Simulation summary

tetragonal TaNbCo6 (P4/mmm), +0.8% biaxial strain parallel to (001) | GGA-PBEsol | volume 11.7 Å³/atom
ZnHgTe2 (R3m), +2% biaxial strain in the (0001) plane | GGA-PBE | energy relative to the unstrained cell 5.259 meV/atom | mean in-plane stress, positive in tension 1.376 GPa
rhombohedral Y2O3 (R3m) | GGA-PBEsol | lowest optical phonon at the zone centre (negative if imaginary) 105.5 cm⁻¹
Zn4S3Te (P3m1) | WC (remark: doubtful: it includes the strain energy of another functional's geometry) | energy of formation -0.66 eV/atom
rhombohedral Cr2PCl (R3m) | rev-vdW-DF2 | largest spin moment on one atom 4.047 μB
GaS, sheet, +3% biaxial strain in its plane | PBE0@PBE | computed band gap 3.26 eV
tetragonal RbZn4As3 (P4/mmm), +1.5% biaxial strain parallel to (001) | PET-OMat-S (machine-learned potential) | energy relative to the unstrained cell 2.539 meV/atom | mean in-plane stress, positive in tension 1.149 GPa
LaRh2InBi (I4mm) | LDA | density of states within about 0.2 eV of the Fermi level 0.731 states/eV per atom
YSc2Ga2N5 (Imm2), +1.6% uniaxial strain along [001] | r²SCAN+D3(BJ) | computed band gap 1.21 eV
tetragonal CuSnO2 (P4mm) | LDA (remark: doubtful: it relaxed to a cell whose proportions differ from the given one's by over 8%) | energy of formation -1.08 eV/atom
cubic YPtSn (F-43m) | LDA (remark: doubtful: it includes the strain energy of another functional's geometry) | energy of formation -1.06 eV/atom
monoclinic PdNi2ZnSb4 (P2/m), +1.5% biaxial strain parallel to (100) | MACE-MPA-0 (machine-learned potential) | energy relative to the unstrained cell 4.157 meV/atom | mean in-plane stress, positive in tension 2.200 GPa
cubic Cs2LiAlH6 (Fm-3m) | GGA-PBEsol | energy of formation -0.29 eV/atom
NiO2, two-dimensional crystal, biaxially strained in plane by +3% | SCAN | energy relative to the unstrained cell 22.68 meV/atom | mean in-plane stress, positive in tension 5.652 N/m
TiZrCN (P4/mmm), -1.5% uniaxial strain along [100] | GGA-PBEsol | density of states within about 0.2 eV of the Fermi level 0.320 states/eV per atom | mean Fermi velocity 6.253 10⁵ m/s | energy relative to the unstrained cell 3.292 meV/atom | uniaxial stress, positive in tension -6.387 GPa
tetragonal LiNb4O5F (P4/mmm) | SevenNet-l3i5 (machine-learned potential) | shear modulus (Hill average) 48.28 GPa | Young's modulus (Hill average) 131.5 GPa | elastic constant C11 400.6 GPa | elastic constant C12 99.77 GPa | elastic constant C13 70.17 GPa | elastic constant C33 218.7 GPa
rhombohedral NaNbN2 (R-3m), +1% biaxial strain parallel to (0001) | r²SCAN | lattice constant a 3.156 Å | lattice constant c 16.79 Å | density 4.951 g/cm³ | mean distance to the nearest neighbour 2.215 Å | shortest distance from Na to its first shell of neighbours 2.503 Å | longest distance from Na to its first shell of neighbours 2.503 Å; vs lab value: unstrained NaNbN2 (R-3m): a = 3.144, c = 16.942 Å (single crystal, single-crystal diffraction)
orthorhombic VCr3B3C (Amm2), -0.8% biaxial strain parallel to (001) | GGA-PBEsol | lattice constant a 5.719 Å | lattice constant b 2.911 Å | lattice constant c 7.772 Å | density 6.453 g/cm³ | mean distance to the nearest neighbour 1.925 Å | shortest distance from V to its first shell of neighbours 2.152 Å
orthorhombic LiTaO3 (Pnma) | SevenNet-l3i5+D3(BJ) (machine-learned potential) | energy of formation -2.66 eV/atom; vs lab value: LiTaO3 (hexagonal, R3c): formation enthalpy -1419.2 kJ/mol, or -2.9418 eV/atom (298 K)
BC8 Si, +3% biaxial strain parallel to (001) | EDIP (force field) | energy relative to the unstrained cell 5.829 meV/atom | mean in-plane stress, positive in tension 1.832 GPa
cubic Sc2PdIn (F-43m) | MACE-MPA-0 (machine-learned potential) | energy of formation -0.48 eV/atom
In3AlP4 (Amm2), -2% uniaxial strain along [010] | GGA-PBE | lattice constant a 4.131 Å | lattice constant b 8.096 Å | lattice constant c 11.80 Å | density 4.167 g/cm³ | mean distance to the nearest neighbour 2.470 Å | shortest distance from Al to its first shell of neighbours 2.398 Å
tetragonal HfSiO4 (I41/a), with the lattice vectors of HfGeO4 | GGA-PBE | mean distance to the nearest neighbour 1.779 Å | mean distance from the Si site to its 4 nearest neighbours 1.694 Å
rhombohedral ZrSiC2 (R3m) | GGA-PBEsol | mean electron mass 0.73 m_e